Simulation summary

Q: What does PBE give for TiTaAg2 (P4/mmm)?
A: The density of states within about 0.2 eV of the Fermi level is 0.931 states/eV per atom, the mean Fermi velocity is 4.190 10⁵ m/s, the spin polarisation near the Fermi level is 4.58 %, the largest spin moment on one atom is 0.508 μB, the Drude plasma energy (mean over directions) is 5.714 eV and the Drude plasma energy (in the basal plane) is 6.379 eV.

Task: estimate the r²SCAN result for Sr5Co2MnO10 (Cm).
Answer: magnetic moment 0.60 μB per atom

Q: What does PBEsol give for FePtPdNi (P2/m) (+1.5% uniaxial strain along [100])?
A: The volume is 13.2 Å³ per atom.

Task: estimate the PET-OMat-S (machine-learned potential) result for HfTiOs2As2 (Amm2).
Answer: lowest optical phonon at the zone centre (negative if imaginary) 23.10 cm⁻¹

Q: What does PBE give for TaVCr2Co2 (Amm2)?
A: The formation energy is -0.11 eV per atom.

Q: What does MACE-MPA-0 (machine-learned potential) give for HfSnSi2O8 (I-4m2)?
A: The volume is 11.0 Å³ per atom.

Q: What does PBE0@PBE give for Ta2O5 (Cmmm) (+1.2% biaxial strain in the (010) plane)?
A: The calculated band gap is 4.53 eV.
As measured, unstrained Ta2O5 (phase not stated) has a band gap of 3.9 eV.

Task: estimate the rVV10 result for AlB3N4 (C2/m) (+1% biaxial strain in the (001) plane).
Answer: hole mass (harmonic mean over directions) 1.993 m_e, energy relative to the unstrained cell 2.809 meV/atom and mean in-plane stress, positive in tension 4.393 GPa

Task: estimate the vdW-DF-cx result for Pb3GeSe4 (Cm) (at 3 GPa).
Answer: calculated smallest direct gap 0.380 eV

Q: What does rev-vdW-DF2 give for ordered GaP0.5As0.5 (F-43m)?
A: The calculated band gap is 0.89 eV.
Experiment gives GaP0.5As0.5 (alloy, F-43m) a band gap of 2.0 eV (300 K).

Q: What does PBEsol give for Ga7P3Sb4 (R3m) (under uniaxial strain of +1% in the [0001] direction)?
A: The energy relative to the unstrained cell is 0.818 meV/atom and the uniaxial stress, positive in tension is 1.155 GPa.

Q: What does PBE give for YScB2O6 (R-3) (under biaxial strain of +3% in the (0001) plane)?
A: The volume is 11.4 Å³ per atom.

Task: estimate the PBEsol result for BaInAs (P3m1).
Answer: electron effective mass 0.43 electron masses

Q: What does PBE give for delta-Ni5Ga3 (under uniaxial strain of +3% in the [100] direction)?
A: The longest distance from Ga to its first shell of neighbours is 2.800 Å and the mean transverse strain is -1.165 %.

Task: estimate the PBE result for MgHg3S3Se (Pm).
Answer: volume 26.9 Å³ per atom

Task: estimate the Stillinger-Weber (force field) result for Cd5S3Se2 (R3m) (+3% biaxial strain in the (0001) plane).
Answer: energy relative to the unstrained cell 17.69 meV/atom and mean in-plane stress, positive in tension 3.501 GPa

Q: What does PBEsol give for manganese tetraboride (MnB4) (Immm) (ferromagnetic)?
A: The volume is 7.2 Å³ per atom.
Experimentally, MnB4 (C2/m) has a volume of 7.33 Å³/atom (diffraction).

Q: What does SCAN give for LaIn3 (Pm-3m)?
A: The density of states within about 0.2 eV of the Fermi level is 0.484 states/eV per atom.

Q: What does SCAN give for a 2D form of Al6Se5S (remark: doubtful)?
A: The hole mass (harmonic mean over directions) is 2.529 m_e.

Q: What does PBE give for PZT 50/50 (Pb2ZrTiO6) (P4mm) (under biaxial strain of -2% in the (001) plane)?
A: The strain normal to the (001) plane is 6.373 %.

Task: estimate the PBE+D3(BJ) result for Sb2STe2 (R3m).
Answer: hole mass (harmonic mean over directions) 0.183 m_e

Task: estimate the PBEsol result for cubic cesium lead fluoride (Pm-3m).
Answer: shear modulus (Hill average) 17.47 GPa, Young's modulus (Hill average) 46.38 GPa, elastic constant C11 93.90 GPa, elastic constant C12 20.15 GPa and elastic constant C44 10.04 GPa

Task: estimate the PET-OMAD-S (machine-learned potential) result for W4S5Se3 (Cm) (remark: doubtful: it includes the strain energy of another functional's geometry).
Answer: formation energy -0.78 eV per atom

Q: What does BLYP give for a 2D form of germanium monosulfide (GeS)?
A: The lowest optical phonon at the zone centre (negative if imaginary) is 84.96 cm⁻¹.